FeIrP₆ (#12), interstitial He atom (Heᵢ)
functional: DFT-r2SCAN
change of the cell's net moment with one He atom added: 0.02 μB

AgGeSiP₃ (#8), neutral missing Ag atom (V_Ag), Ag-rich limit
functional: DFT-r2SCAN
formation energy: 0.40 eV

Ni₃Al₂Ge (#164)
functional: DFT-r2SCAN
density: 7.08 g/cm³
energy above competing phases: 72 meV/atom
cohesive energy: 4.64 eV/atom
states at Fermi level: 0.32 per eV per atom

Cd₃TeI₄ (#119)
functional: r2SCAN+rVV10
bulk modulus: 16 GPa

Li₂Mn₂O₇ (#15)
functional: r2SCAN+rVV10
shear modulus: 20 GPa
Young's modulus: 51 GPa

hexagonal La₂O₂S
functional: DFT-r2SCAN
volume: 19.9 Å³/atom
experiment: volume = 19.70 Å³/atom (diffraction)

NbIr₂ (#124), (102) facet
functional: r2SCAN+rVV10
surface energy: 2.42 J/m2

BiCuI₄ (#91)
functional: r2SCAN+rVV10
bulk modulus: 22 GPa

Os₂VAl (#225), neutral missing Al atom (Va_Al)
functional: r2SCAN with the RPA's correction
energy of a vacancy of Al with the RPA's correction: 4.14 eV

MgCd₂ZnGe₄N₈ (#81), (110) facet
functional: HSE06, as a correction to r2SCAN+rVV10
remark: from the mean of two faces 0.4 eV apart
ionisation energy by HSE06: 6.54 eV
electron affinity by HSE06: 3.62 eV

TiReB₃ (#63)
functional: DFT-PBEsol
formation energy: -0.74 eV/atom

YMoSbO6 (P-421m)
functional: r2SCAN+U+rVV10
shear modulus: 34 GPa
Young's modulus: 86 GPa

CrSiTe3 (R-3)
functional: r2SCAN+rVV10
largest atomic moment: 3.20 μB
magnetisation: 0.25 T
lead of parallel spins over the best other order: 1 meV per magnetic atom
experiment: ordered moment = 2.86 μB (layered rhombohedral, single crystal, for Cr, 2 K, dc magnetization), saturation moment per atom = 0.572 μB (single crystal, 2 K, SQUID magnetometry)

AgPd₃S₄ (#65)
functional: DFT-r2SCAN
magnetic moment: 0.00 μB/atom

chalcopyrite LiInSe2 (I-42d), (110) surface, against: water
functional: HSE06, as a correction to r2SCAN+rVV10
ionisation energy by HSE06: 6.60 eV
electron affinity by HSE06: 3.88 eV

KInNb₂B₄O₁₂ (#7)
functional: DFT-r2SCAN
density: 3.53 g/cm³
energy above competing phases: 36 meV/atom
cohesive energy: 6.31 eV/atom

K₂Pd₆Si (#225)
functional: DFT-r2SCAN
magnetic moment: 0.00 μB/atom

Sr₄Ta₂O₉ (#165)
functional: DFT-HSE06
calculated band gap: 5.78 eV
experiment: Sr4Ta2O9 (cubic): band gap = 4.81 eV (powder)

La₅ThAlGe₅ (#11), (001) facet
functional: DFT-PBEsol
surface energy: 0.77 J/m2

Ca2Fe2O5 (R-3m)
functional: r2SCAN+U
largest atomic moment: 3.70 μB
magnetisation: 0.00 T
lead of parallel spins over the best other order: -122 meV per magnetic atom
experiment: Ca2Fe2O5 (Pnma): ordered moment = 4.5 μB (for Fe, 4.2 K)

Ti7Rh10Ga3 (P4/mmm)
functional: DFT-r2SCAN
shear modulus: 73 GPa
Young's modulus: 197 GPa

Ba2ThZrO6 (P21/c)
functional: DFT-HSE06
calculated band gap: 5.41 eV

Bi4Se2S (R-3m)
functional: r2SCAN+rVV10
density: 8.13 g/cm³
energy above competing phases: 11 meV/atom
cohesive energy: 2.97 eV/atom
states at Fermi level: 0.08 per eV per atom
experiment: density = 7.93 g/cm³ (laitakarite)

Ta₄NbC₅ (#166)
functional: DFT-r2SCAN
bulk modulus: 332 GPa

YUO₄ (#70)
functional: DFT-HSE06
calculated least direct gap: 3.02 eV

La₂GeTe (#131)
functional: r2SCAN+rVV10
volume: 32.5 Å³/atom

CdB2O4 (Pccn)
functional: DFT-HSE06
calculated band gap: 5.29 eV

RuPtAs (#225), (111) facet
functional: r2SCAN+rVV10
surface energy: 1.70 J/m2

ZnWN2 (P63mc)
functional: DFT-r2SCAN
formation energy: -0.42 eV/atom

K₁₅N₁₆O₁₆ClF₃₂ (#1)
functional: DD-r2SCANH
calculated band gap: 7.25 eV

Cs3Zn3As2P (Cmcm)
functional: DFT-r2SCAN
volume: 29.9 Å³/atom

Ag₂FeCrSe₄ (#160)
functional: DFT-r2SCAN
volume: 21.3 Å³/atom